First-principles data

Within DFT-PBEsol, LiVS2 in C2/m is found to have a density of 3.504 g/cm³, a mean distance to the nearest neighbour of 2.410 Å, a lattice constant a of 5.748 Å, a lattice constant b of 3.291 Å, a lattice constant c of 6.112 Å and a β of the conventional cell of 90.09 °. B2 TiCo in Pm-3m was studied in MACE-MPA-0 (machine-learned potential), where its volume equals 13.3 Å³/atom. Within DFT-r2SCAN, Tl in P63/mmc (-1% biaxial strain in the (0001) plane) is found to have a density of states within about 0.2 eV of the Fermi level of 0.410 states/eV per atom, a mean Fermi velocity of 11.57 10⁵ m/s and a mean in-plane stress, positive in tension of -0.531 GPa. ordered In$_{0.5}$Ga$_{0.5}$S in P6$_3$mc, hexagonal (under biaxial strain of +3% in the (0001) plane) was studied in PET-MAD-S 1.6+D3(BJ) (machine-learned potential), where its energy relative to the unstrained cell equals 14.21 meV/atom and its mean in-plane stress, positive in tension equals 3.006 GPa. příbramite (CuSbSe2) in Pnma (+3% biaxial strain in the (001) plane, other dimensions held) was studied in DFT-PBE, where its hole mass (harmonic mean over directions) equals 1.842 m_e, its energy relative to the unstrained cell equals 11.19 meV/atom and its mean in-plane stress, positive in tension equals 2.412 GPa. Within DFT-PBE, Co2IrNiAs2 in P-62m (-1% biaxial strain in the (0001) plane) is found to have a lattice constant a of 6.360 Å, a lattice constant c of 6.764 Å, a density of 10.90 g/cm³, a mean distance to the nearest neighbour of 2.374 Å, a shortest distance from Co to its first shell of neighbours of 2.438 Å and a longest distance from Co to its first shell of neighbours of 2.977 Å. Within SevenNet-0+D3(BJ) (machine-learned potential), Ca$_2$OCl$_2$ in Cmmm, orthorhombic (remark: without LO-TO splitting) is found to have a highest zone-center phonon frequency of 453 cm-1. Experimentally, CsSnF3 (P21/c) has a volume of 22.72 Å³/atom (296 K, diffraction). cubic perovskite cesium tin fluoride was studied in DFT (LDA), where its volume equals 20.0 Å³/atom. stannite copper zinc tin sulfide (uniaxial [001] strain of -2%) was studied in DFT-PBE, where its energy relative to the unstrained cell equals 1.307 meV/atom and its uniaxial stress, positive in tension equals -0.971 GPa. Within DFT (LDA), AlGaAsSb in P3m1, trigonal is found to have a formation energy of -0.24 eV/atom. ordered Ta$_{1.5}$Nb$_{1.5}$Br$_8$ in Cm, monoclinic (under biaxial strain of -0.5% in the (001) plane) was studied in rev-vdW-DF2, where its volume equals 25.5 Å³/atom. Within PET-OMat-S (machine-learned potential), In$_2$Cu$_3$Ag$_3$ in Pm, monoclinic is found to have a volume of 16.6 Å³/atom.